Simulation summary

SCAN predicts that ordered LaIn0.5Al0.5 (P4/mmm, #123) has a V/N of 29 Å3/atom.

MACE-MPA-0 (machine-learned potential) gives SrPd2Zn (R-3m) a V/N of 22 Å3/atom.

PBEsol gives Y2CN2O2 (P-3m1, #164) (biaxial ε∥ = +1.5%, (0001) plane) a V/N of 14 Å3/atom.

r2SCAN predicts that Li3Tl2Br5 (C2/m) has a V/N of 28 Å3/atom.

PBEsol gives ordered In0.5Al0.5Te (I4/mcm, #140) a V/N of 29 Å3/atom.

GFN1-xTB (tight binding) gives GaAl3As3Sb (P3m1, #156) a V/N of 23 Å3/atom.

r2SCAN predicts that HfCuSiP (P4/nmm) has a V/N of 15 Å3/atom.

PBEsol predicts that Al2GaAsP2 (I-4m2, #119) has a V/N of 21 Å3/atom.

PBEsol+D3(BJ) gives Be6S5O (P31m, #157) (biaxial ε∥ = +0.8%, (0001) plane) a V/N of 13 Å3/atom.

HSE06 predicts that TiVSi (P4/nmm) (-1% uniaxial strain along [100]) has a V/N of 14 Å3/atom.

PET-OMat-S (machine-learned potential) predicts that CuAgHgSnS4 (I-4) has a V/N of 24 Å3/atom.

PBEsol gives SrNiP (P-6m2, #187) a V/N of 19 Å3/atom.

Experiment gives unstrained Li3NbO4 (C2/m) a volume of 9.39 Å³/atom (20 K, diffraction). r2SCAN predicts that lithium orthoniobate (I4/mmm, #139) (biaxial ε∥ = -0.75%, (110) plane) has a V/N of 9 Å3/atom.

HSE06 predicts that CdZnSSe (P3m1, #156) has a V/N of 24 Å3/atom.

rVV10 predicts that AgAu3TeSe (Cm) has a V/N of 27 Å3/atom.

r2SCAN gives AuCuIn2O4 (P-6m2, #187) a V/N of 14 Å3/atom.

PET-OMat-S (machine-learned potential) gives SnGe2 (P-3m1, #164) a V/N of 28 Å3/atom.

r²SCAN+D3(BJ)-ATM gives Ba2BiNbO6 (C2/m) a V/N of 16 Å3/atom.

LDA predicts that Mg2ZnN2 (I4/mmm, #139) has a V/N of 12 Å3/atom.

PET-MAD-S 1.6 (machine-learned potential) predicts that YPt3P (P4mm, #99) (biaxial ε∥ = -2%, (001) plane) has a V/N of 17 Å3/atom.

vdW-DF3-opt1 predicts that CsRbY2Se4 (P-6m2) has a V/N of 30 Å3/atom.

Experimentally, YZn (Pm-3m) has a volume of 22.56 Å³/atom (diffraction). PET-OMAD-S (machine-learned potential) predicts that B2 YZn (Pm-3m) has a V/N of 22 Å3/atom.

PET-MAD-S 1.6 (machine-learned potential) predicts that Sr4SnP (P4/mmm) has a V/N of 37 Å3/atom.

SevenNet-0 (machine-learned potential) predicts that Na3LiSr2O4 (Cm, #8) has a V/N of 15 Å3/atom.

PET-MAD-S 1.6 (machine-learned potential) predicts that Mo6GaSi (Pm-3, #200) has a V/N of 15 Å3/atom.

PBEsol gives Mg2CuAlSe4 (I-42m, #121) a V/N of 24 Å3/atom.

HISS gives MnHfCl6 (R-3, #148) a V/N of 25 Å3/atom.

LDA+U gives ordered ZnS0.5Se0.5 (P3m1, #156) (at a pressure of 2 GPa) a V/N of 19 Å3/atom.

HSE06 gives In3Al2P3As2 (R3m, #160) (at a pressure of 6 GPa) a V/N of 23 Å3/atom.

HISS gives Cd2GeSn3Se6 (C2/m, #12) a V/N of 25 Å3/atom.

HSE06 gives ordered SrAs0.25P2.75 (P1, #1) a V/N of 24 Å3/atom.

Experiment gives Ta2C (P-3m1) a volume of 13.77 Å³/atom (293 K, diffraction). GAM predicts that α-Ta2C (P-3m1) has a V/N of 14 Å3/atom.